First-principles data

- In$_{32}$AuHg$_7$Se$_{24}$ (P1): r²SCAN+rVV10 atomic volume 28.2 A^3/atom
- Al$_9$Ni$_3$Er (R32): r²SCAN atomic volume 15.8 A^3/atom [measured: volume = 16.05 Å³/atom (diffraction)]
- AgSbS (Pnma): HSE atomic volume 27.4 A^3/atom
- ZrSc (P-6m2): r²SCAN atomic volume 24.0 A^3/atom
- CuMoO4-III (P-1): r²SCAN+U atomic volume 11.2 A^3/atom [measured: volume = 11.13 Å³/atom (diffraction)]
- chalcopyrite SnZnAs$_2$ (I-42d): HSE06+D3 atomic volume 24.4 A^3/atom [measured: volume = 25.04 Å³/atom (diffraction)]
- WHg$_2$O$_4$ (C2/c): r²SCAN atomic volume 16.4 A^3/atom
- Ni$_9$Mn$_2$Mg (P4/mmm): r²SCAN atomic volume 11.3 A^3/atom
- CdTl$_2$GeSe$_4$ (I-42m): r²SCAN+rVV10 atomic volume 26.9 A^3/atom
- Ge$_2$Te$_3$ (P-1): r²SCAN+rVV10 atomic volume 35.3 A^3/atom
- Ga$_4$SrO$_7$ (C2/c): r²SCAN atomic volume 14.3 A^3/atom [measured: volume = 14.11 Å³/atom (diffraction)]
- Pt$_3$Ta$_2$S$_8$ (Pbam): r²SCAN atomic volume 20.7 A^3/atom
- BiTlO$_3$ (R3c): rev-vdW-DF2 atomic volume 15.7 A^3/atom
- GaBaGe (P6$_3$/mmc): r²SCAN atomic volume 27.9 A^3/atom
- CdAu2GeTeSe3 (Cm): r²SCAN+rVV10 atomic volume 26.4 A^3/atom
- K2Gd2Sb2Se9 (C2/m): r²SCAN+rVV10 atomic volume 27.8 A^3/atom [measured: volume = 28.18 Å³/atom (diffraction)]
- InAsO$_3$ (R3m): r²SCAN atomic volume 15.6 A^3/atom
- Y$_5$Sb$_4$Se (Immm): r²SCAN atomic volume 28.8 A^3/atom
- InBiTe (P-3m1): HSE atomic volume 37.8 A^3/atom
- Ga$_3$PSe$_3$ (Pmn2$_1$): r²SCAN atomic volume 23.8 A^3/atom
- NbMnSe$_5$ (P2$_1$/m): r²SCAN+rVV10 atomic volume 22.0 A^3/atom
- PtY$_2$S (Cmcm): r²SCAN atomic volume 22.0 A^3/atom
- SnCaSe$_2$ (R-3m): r²SCAN+rVV10 atomic volume 26.8 A^3/atom
- ZrTi2 (P6/mmm), no spin: r²SCAN+rVV10 atomic volume 19.2 A^3/atom
- Cd$_2$AuAg (Fm-3m): r²SCAN atomic volume 18.7 A^3/atom [measured: volume = 18.35 Å³/atom (diffraction)]
- KCa$_2$Si$_3$O$_9$H (P-1): r²SCAN atomic volume 12.5 A^3/atom
- Li2InAlS4 (I-4): r²SCAN+rVV10 atomic volume 21.0 A^3/atom
- ZnBaOS (P6$_3$mc): r²SCAN atomic volume 21.5 A^3/atom [measured: ZnBaOS (Cmcm): volume = 19.47 Å³/atom (240 K, diffraction)]
- Ni$_6$WTi (P4/mmm): r²SCAN atomic volume 11.6 A^3/atom
- Cu3Au-type Ir$_3$Nb: r²SCAN atomic volume 14.8 A^3/atom [measured: volume = 14.72 Å³/atom (diffraction)]
- TaTl$_3$Se$_2$S$_2$ (P-42$_1$m): r²SCAN+rVV10 atomic volume 29.4 A^3/atom
- InCuTe$_2$ (I-42d): r²SCAN atomic volume 30.3 A^3/atom [measured: volume = 29.33 Å³/atom (diffraction)]